DFT results

Q: What does DFT (PBEsol) give for a freestanding sheet of HfSeTe?
A: The unit cell dimension a is 3.795 angstrom, the ⟨dNN⟩ is 2.722 angstrom, the thickness between the outermost atoms is 3.345 angstrom, the shortest Se–neighbor distance in the first coordination shell is 2.646 angstrom and the distance from Se to its farthest first-shell neighbor is 2.646 angstrom.

In experiments on CdZnSe2 (alloy, F-43m), the band gap is 2.1 eV (experimental value quoted from Adachi's 2009 compilation).
Q: What does LDA+U give for CdZnSe₂ in P3m1?
A: The calculated Eg is 0.74 eV.